Calculated properties

AlInB2N4 (R3m) by DFT-LDA => electron effective mass 0.45 m_e
Al2InN3 (Cmc21), uniaxial [001] strain of +1.5%, laterally clamped by r²SCAN+rVV10 => electron effective mass 0.25 m_e
La2TaSbO8 (Cm), +1% biaxial strain in the (010) plane by GGA-PBEsol => electron effective mass 1.43 m_e
PtSnS4 (P-3m1), (0001) plane strained biaxially by +0.75% by PBE+D3(BJ) => electron effective mass 0.40 m_e
LiNaH2 (P4/mmm), (001) plane strained biaxially by -1% by r²SCAN (remark: doubtful) => electron effective mass 0.48 m_e
Al3Sc2CuO8 (P1) by r²SCAN => electron effective mass 0.58 m_e
Rh2O3(II)-type Ga2O3, (001) plane strained biaxially by -1.2% by GGA-PBEsol => electron effective mass 0.22 m_e [experimental value: unstrained Ga2O3 (beta, monoclinic, C2/m): electron mass 0.28 m_e]
TiHfPb2O6 (P4/mmm) by LDA+U (remark: doubtful) => electron effective mass 0.79 m_e
Li6SiMoO8 (Pm), -1.5% biaxial strain in the (001) plane by GGA-PBE (remark: doubtful) => electron effective mass 7.00 m_e
BiMnNa (P4/nmm), (110) plane strained biaxially by -0.75% by GGA-PBE (remark: doubtful: the result may have an error that comes from the set-up or the analysis) => electron effective mass 1.24 m_e
matlockite-type SrFBr (P4/nmm) by PBE+D3(BJ) => electron effective mass 0.33 m_e
HgInAsS3 (Cc) by GGA-PBEsol (remark: doubtful) => electron effective mass 0.63 m_e
AlGaIn2O6 (Cm) by DFT-LDA => electron effective mass 0.23 m_e
NbPb2YO6 (P4/mmm), in the ScPb2NbO6 lattice by mBJ (remark: doubtful) => electron effective mass 0.56 m_e
SiO2 (Ima2) by WC => electron effective mass 1.29 m_e [experimental value: SiO2 (amorphous): electron mass 0.5 m_e (film, tunnelling effective mass, thermally grown thin oxide, Fowler-Nordheim tunnelling)]
B2NP (P-6m2), at 1 GPa by GFN1-xTB (tight binding) => electron effective mass 1.04 m_e
Li2SrNb2O7 (I4/mmm), +1.5% uniaxial strain along [001], other dimensions held by GGA-PBE => electron effective mass 0.42 m_e
CrI2 (P21) by SCAN => electron effective mass 1.27 m_e
PbTlI3 (Pm-3m), at 4 GPa by rVV10 (remark: doubtful) => electron effective mass 0.61 m_e
NbYBa2O6 (Fm-3m), (111) plane strained biaxially by -1% by LAK (remark: doubtful: the result may have an error that comes from the set-up or the analysis) => electron effective mass 0.76 m_e
defect chalcopyrite Ga2HgS4 (I-4), uniaxially strained by +1% along [001] by GGA-PBE => electron effective mass 0.19 m_e
TaScCa2O6 (P4/mmm) by r²SCAN+D3(BJ) (remark: doubtful) => electron effective mass 0.45 m_e
GaInS2 (P-6m2) by PBE+D3(BJ) => electron effective mass 0.17 m_e
Cd2SeS (Pmn21) by GGA-PBEsol => electron effective mass 0.07 m_e